Simulation summary

According to PET-MAD-S 1.6 (machine-learned potential), zinc-blende SiGe [F-43m] has a bulk modulus of 78 GPa. According to PBEsol, TiCrN2 [Pmm2] has a lowest optical phonon at the zone centre (negative if imaginary) of 283.6 cm⁻¹. According to PBE, HfTi2MoSi4 [Pmmm] (remark: without LO-TO splitting) has a top optical phonon of 368 cm-1. According to PBE+D3(BJ), CdCl2 [R-3m] has an energy of formation of -1.2 eV/atom. In the lab, CdCl2 (R-3m) shows a formation enthalpy of -1.35 eV/atom (CdCl2 type, 298 K). According to PBE, CuZrN2 [R-3m] has a net moment of 0.2 μB/atom. According to PBE+D3(BJ), SnSSe [P2/m] (+3% uniaxial strain along [001], other dimensions held) (remark: without LO-TO splitting) has a top optical phonon of 294 cm-1. According to PBEsol, Si-III has a volume of 18 Å³/atom. In the lab, it shows a volume of 18.26 Å³/atom (diffraction). According to PBE, Mo6FeCo6 [R-3m] has a volume of 13 Å³/atom. At the PBE level, MgCu3S2Se2 [P3m1] shows a density of 4.397 g/cm³, a mean distance to the nearest neighbour of 2.333 Å, a lattice constant a of 3.833 Å, a lattice constant c of 12.97 Å and a mean distance from the Cu site to its 4 nearest neighbours of 2.333 Å. At the PBE level, alpha-quartz SiO2 [P3221] (+2.25% uniaxial strain along [0001]) shows a calculated band gap of 5.7 eV. In the lab, unstrained SiO2 (quartz, P3121) shows a band gap of 9.0 eV (approximate). At the PET-OMAD-S (machine-learned potential) level, Hf5NbC6 [C2/m] (+2.4% biaxial strain in the (001) plane, other dimensions held) shows an energy relative to the unstrained cell of 22.65 meV/atom and a mean in-plane stress, positive in tension of 12.22 GPa. According to LDA, Ag3In [P-3m1] (-1.2% biaxial strain in the (0001) plane) (remark: without LO-TO splitting) has a top optical phonon of 193 cm-1. At the LDA level, ZnSnO3 [C2/m] (-1.5% uniaxial strain along [001]) shows a calculated band gap of 0.8 eV. In experiments on ZnSnO3 (phase not stated), the band gap is 3.5 eV (1e+20 carriers per cm³). According to SevenNet-0 (machine-learned potential), FeNi2 [Fmmm] has a volume of 11 Å³/atom. At the PBE level, Al3Fe [Pm-3m] (-1.2% biaxial strain in the (110) plane) (remark: doubtful) shows a volume of 13 Å³/atom. At the SevenNet-0 (machine-learned potential) level, Cd3In [Pm-3m] shows a lowest optical phonon at the zone centre (negative if imaginary) of 13.07 cm⁻¹.